DFT results

DFT (PBE) run on W₂CO (space group Cc) finished: volume = 10.7 Å³/atom
rSCAN run on ordered SnSe₁.₅Te₀.₅ (space group P3m1) finished: density of states within about 0.2 eV of the Fermi level = 0.486 states/eV per atom
DFT (PBEsol) run on NbWO₄ (space group Cmmm) finished: longest distance from W to its first shell of neighbours = 2.036 Å
r²SCAN+D3(BJ) run on TiBr4 (space group C2/c), +1.2% biaxial strain in the (001) plane finished: volume = 29.8 Å³/atom [expt.: unstrained TiBr4 (Pa-3): volume 35.67 Å³/atom (diffraction)]
DFT (PBE) run on Fe2Ni3 (space group R-3m) finished: calculated band gap = 0.00 eV
PET-OMAD-S (machine-learned potential) run on Ti₂HfMoC₄ (space group C2/m) finished: lowest optical phonon at the zone centre (negative if imaginary) = 146.3 cm⁻¹
BLYP run on Li₂TaNbO₆ (space group I4mm), +0.75% biaxial strain in the (001) plane finished: volume = 13.2 Å³/atom
PBE+D3(BJ) run on LiBiNF (space group R3m) finished: volume = 14.4 Å³/atom